Computed values

ordered Sc0.5Al0.5N (P-3m1, #164), -0.75% biaxial strain parallel to (0001) | rSCAN | theoretical band gap 0.7 eV
Pb5Ge11 (P3m1, #156) | PET-OMat-S (machine-learned potential) | heat of formation 0.2 eV per atom
WAsI (P-6m2, #187), pressurized to 2 GPa | r²SCAN | DOS near E_F (about ±0.2 eV) 0.729 states/eV per atom
Ba2CaOsO6 (Fm-3m, #225), pressurized to 3 GPa | MACE-MPA-0 (machine-learned potential) | V/N 15 Å³/atom [experiment: Ba2CaOsO6 (Fm-3m) at ambient pressure: volume = 14.60 Å³/atom (diffraction)]
ZrCl4 (P2/c), -2% uniaxial strain along [100] | PBE+D3(BJ) (remark: doubtful) | electron effective mass 3.22 m_e
Bi2ScIn3Sb2Te12, 2D sheet, strained +1.5% along both in-plane axes | PBE (remark: doubtful) | ionisation energy 5.2 eV
lithium metagermanate (Cmc2_1, #36), +0.5% biaxial strain parallel to (010) | PBE | unit cell dimension a 9.740 Å | length of lattice vector b 5.508 Å | c 4.956 Å | theoretical density 3.360 g/cm^3 | average distance from each atom to its closest neighbor 1.828 Å | shortest bond length from O to its first coordination sphere 1.738 Å [experiment: Li2GeO3 (Cmc21): a = 9.634, b = 5.481, c = 4.843 Å (diffraction, on the paper's own axes); unstrained Li2GeO3 (Cmc21): density = 3.49 g/cm³ (single crystal)]
ordered Mg0.5Zn0.5Se (R-3m, #166), +1% [0001] uniaxial strain | PBEsol | lowest optical-branch frequency at the BZ center (negative for an imaginary mode) 61.69 cm-1
silver orthovanadate (C2/c, #15), -2.25% biaxial strain parallel to (001), zero out-of-plane strain | PET-OMAD-S+D3(BJ) (machine-learned potential) | E(ε) − E(0) 7.545 meV atom⁻¹ | mean in-plane stress σ_∥ (positive = tensile) -4.267 GPa
monoclinic gallium sesquioxide, +3% biaxial strain parallel to (100) | PET-OMat-S (machine-learned potential) | V/N 11 Å³/atom [experiment: unstrained Ga2O3 (C2/m): volume = 10.44 Å³/atom (273 K, diffraction)]
rock-salt sodium hydride, -0.5% biaxial strain parallel to (001) | PBEsol | V/N 14 Å³/atom [experiment: unstrained NaH (Fm-3m): volume = 14.53 Å³/atom (diffraction)]
InGa5N2As4 (Pm, #6) | PBE | V/N 20 Å³/atom
In2GaAl2Sb5 (Cm, #8) | PBE+D3(BJ) | electron effective mass 0.03 m_e
NbMoN2 (P-3m1) | PBEsol | DOS near E_F (about ±0.2 eV) 0.407 states/eV per atom | average v_F 5.940 10⁵ m/s
K2SeBr6 (Fm-3m), -1% uniaxial strain along [111] | GLLB-SC (remark: doubtful) | electron effective mass 0.40 m_e
La3Mn3Al2C2 (P-4m2, #115), pressurized to 8 GPa | PBEsol | DOS near E_F (about ±0.2 eV) 0.770 states/eV per atom | spin polarisation of the electronic states near the Fermi level 12.43 % | largest local spin magnetic moment μ_spin 2.491 μB